{"formula": "orthorhombic RbCuZrS3", "sg": "Cmcm, #63", "xc": "r2SCAN meta-GGA", "atomic volume [Å^3/atom]": 22.7}
{"formula": "rhombohedral Sb4Te3", "sg": "R-3m, #166", "xc": "DFT (PBE)", "atomic volume [Å^3/atom]": 33.1}
{"formula": "monoclinic ordered BaTe0.5Se1.5", "sg": "P21, #4", "xc": "r2SCAN+rVV10", "atomic volume [Å^3/atom]": 34.8}
{"formula": "Cs3In6Cl", "sg": "Pm-3m", "xc": "r2SCAN meta-GGA", "atomic volume [Å^3/atom]": 38.3}
{"formula": "TlHgI3", "sg": "Pnma", "xc": "r2SCAN+rVV10", "atomic volume [Å^3/atom]": 38.0}
{"formula": "triclinic Li3Co2(PO4)(P2O7)", "sg": "P1, #1", "xc": "r2SCAN+U", "atomic volume [Å^3/atom]": 12.0}
{"formula": "TlV(SO4)2", "sg": "C2/m", "xc": "r2SCAN meta-GGA", "atomic volume [Å^3/atom]": 14.5}
{"formula": "rhombohedral MgMn(BO3)2", "sg": "R-3, #148", "xc": "r2SCAN+U", "atomic volume [Å^3/atom]": 8.7}
{"formula": "trigonal LiSbF6", "sg": "P312, #149", "xc": "DFT (PBE)", "atomic volume [Å^3/atom]": 13.4}
{"formula": "tetragonal ThFe2P2", "sg": "I4/mmm, #139", "xc": "DFT (PBE)", "atomic volume [Å^3/atom]": 15.3}
{"formula": "α-ZrPt", "xc": "DFT-LDA", "atomic volume [Å^3/atom]": 18.3, "experiment": "ZrPt (Pm-3m): volume = 18.13 Å³/atom (diffraction)"}
{"formula": "trigonal CeIrPtB", "sg": "P3212, #153", "xc": "DFT (PBE)", "atomic volume [Å^3/atom]": 16.8}
{"formula": "rhombohedral Li2AlCrO4", "sg": "R-3m, #166", "xc": "HSE06 hybrid DFT", "atomic volume [Å^3/atom]": 8.4}
{"formula": "monoclinic RbBiHf2O6", "sg": "Cm, #8", "xc": "HSEsol", "atomic volume [Å^3/atom]": 14.1}
{"formula": "Sr2NbMoO6", "sg": "P-1", "xc": "HSE06 hybrid DFT", "atomic volume [Å^3/atom]": 12.9}
{"formula": "tetragonal CrGeWO6", "sg": "P42nm, #102", "xc": "DFT (PBE)", "atomic volume [Å^3/atom]": 10.4}